Calculated properties

As measured, InTeI (P21/c) has a volume of 38.96 Å³/atom (diffraction). monoclinic InTeI in P2$_1$/c was studied in r2SCAN+rVV10, where its mean atomic volume equals 39.0 Å³/atom.
Within DFT (r2SCAN), tetragonal BaSrSi$_4$ in I$\bar{4}$m2 is found to have a mean atomic volume of 24.3 Å³/atom.
orthorhombic Mo$_3$ZnGa$_2$B$_3$ in Cmcm was studied in DFT (r2SCAN), where its mean atomic volume equals 11.6 Å³/atom.
In the lab, CsAuCl3 (Fm-3m) shows a volume of 28.61 Å³/atom (diffraction). tetragonal CsAuCl$_3$ in P4/mbm was studied in rev-vdW-DF2, where its mean atomic volume equals 29.3 Å³/atom.
Within DFT (r2SCAN), trigonal Li$_2$CdSe$_2$ in P3m1 is found to have a mean atomic volume of 21.4 Å³/atom.
cubic Li$_6$Rh$_7$Al$_{16}$ in Fm$\bar{3}$m was studied in DFT (r2SCAN), where its mean atomic volume equals 15.4 Å³/atom.
Within DFT (r2SCAN), monoclinic Ca$_2$HfTiO$_6$ in P2$_1$/c is found to have a mean atomic volume of 11.9 Å³/atom.
As measured, GeO2 (P42/mnm) has a volume of 9.26 Å³/atom (diffraction). Within r2SCAN+rVV10, orthorhombic GeO$_2$ in Ama2 is found to have a mean atomic volume of 15.8 Å³/atom.
Within DFT (r2SCAN), rhombohedral Na$_2$PbSnF$_6$ in R3 is found to have a mean atomic volume of 15.8 Å³/atom.
As measured, HfGa3 (I4/mmm) has a volume of 17.01 Å³/atom (diffraction). Within DFT (r2SCAN), TiAl3-type HfGa$_3$ is found to have a mean atomic volume of 16.8 Å³/atom.
Within r2SCAN+rVV10, trigonal Pt$_3$SbTe$_2$ in P$\bar{3}$m1 is found to have a mean atomic volume of 22.6 Å³/atom.
hexagonal LuCo$_2$Be$_3$ in P6/mmm was studied in DFT (r2SCAN), where its mean atomic volume equals 11.6 Å³/atom.
Within DFT (r2SCAN), orthorhombic LiGa$_2$Te$_2$Cl$_3$ in Imm2 is found to have a mean atomic volume of 28.9 Å³/atom.
When Ga (Cmcm) is measured, the volume is 18.63 Å³/atom (220 K, diffraction). trigonal Ga in P$\bar{3}$m1 was studied in r2SCAN+rVV10, where its mean atomic volume equals 17.6 Å³/atom.
Li2PoO3 in C2/c was studied in DFT (r2SCAN), where its mean atomic volume equals 11.6 Å³/atom.
Within r2SCAN+rVV10, trigonal LuCuSe$_2$ in P3m1 is found to have a mean atomic volume of 21.9 Å³/atom.